We ran DFT-PBEsol on CuGaNi2 (space group P4/mmm, no. 123) (on the lattice of Pt2CuGa) (remark: without LO-TO splitting) and found that its maximum zone-center phonon frequency (no LO-TO splitting) is 162 1/cm.
We ran DFT-PBEsol on CdCuSr2 (space group R3m, no. 160) (remark: without LO-TO splitting) and found that its maximum zone-center phonon frequency (no LO-TO splitting) is 166 1/cm.
When Na2Mg2PSb (space group P4mm) is calculated with DFT-PBEsol (remark: without LO-TO splitting), the maximum zone-center phonon frequency (no LO-TO splitting) is 317 1/cm.
We ran DFT-r2SCAN on CoMn2Sn (space group F-43m, no. 216) (remark: without LO-TO splitting) and found that its maximum zone-center phonon frequency (no LO-TO splitting) is 245 1/cm.
When Cu2MgS4Si (space group I-42m, no. 121) is calculated with DFT (LDA) (remark: without LO-TO splitting), the maximum zone-center phonon frequency (no LO-TO splitting) is 513 1/cm.
We ran DFT-PBEsol on Au2NbZn3 (space group P4/mmm, no. 123) (remark: without LO-TO splitting) and found that its maximum zone-center phonon frequency (no LO-TO splitting) is 217 1/cm.
When Cu2NbPt (space group P4/mmm, no. 123) is calculated with DFT-HSE06 (remark: without LO-TO splitting), the maximum zone-center phonon frequency (no LO-TO splitting) is 217 1/cm.
When PPt5Ti (space group P4/mmm, no. 123) (+1.5% shear strain between [110] and [001]) is calculated with DFT-PBEsol (remark: without LO-TO splitting), the maximum zone-center phonon frequency (no LO-TO splitting) is 357 1/cm.
When ordered WGe0.5Si1.5 (space group P4/mmm, no. 123) is calculated with PET-OMAD-S (machine-learned potential) (remark: without LO-TO splitting), the maximum zone-center phonon frequency (no LO-TO splitting) is 419 1/cm.
When MgZn2Te3 (space group Cmc21) is calculated with MACE-MPA-0 (machine-learned potential) (remark: without LO-TO splitting), the maximum zone-center phonon frequency (no LO-TO splitting) is 230 1/cm.
We ran r2SCAN+D4 on RbClF2 (space group R-3m) (on the lattice of CsClF2) (remark: without LO-TO splitting) and found that its maximum zone-center phonon frequency (no LO-TO splitting) is 444 1/cm.
When Au3FrS2 (space group P-3m1, no. 164) is calculated with DFT-r2SCAN (remark: without LO-TO splitting), the maximum zone-center phonon frequency (no LO-TO splitting) is 329 1/cm.
When CuSn2As3 (space group Cc) is calculated with DFT-r2SCAN (remark: without LO-TO splitting), the maximum zone-center phonon frequency (no LO-TO splitting) is 234 1/cm.
When CdTe (space group R3m) is calculated with DFT-PBEsol (remark: without LO-TO splitting), the maximum zone-center phonon frequency (no LO-TO splitting) is 160 1/cm. In the lab, CdTe (F-43m) shows a highest zone-centre phonon of 141 cm⁻¹ (Raman scattering).
We ran DFT-r2SCAN on HgRhNiIn (space group F-43m) (remark: without LO-TO splitting) and found that its maximum zone-center phonon frequency (no LO-TO splitting) is 177 1/cm.
We ran SevenNet-0 (machine-learned potential) on LaYRu4 (space group F-43m) (remark: without LO-TO splitting) and found that its maximum zone-center phonon frequency (no LO-TO splitting) is 160 1/cm.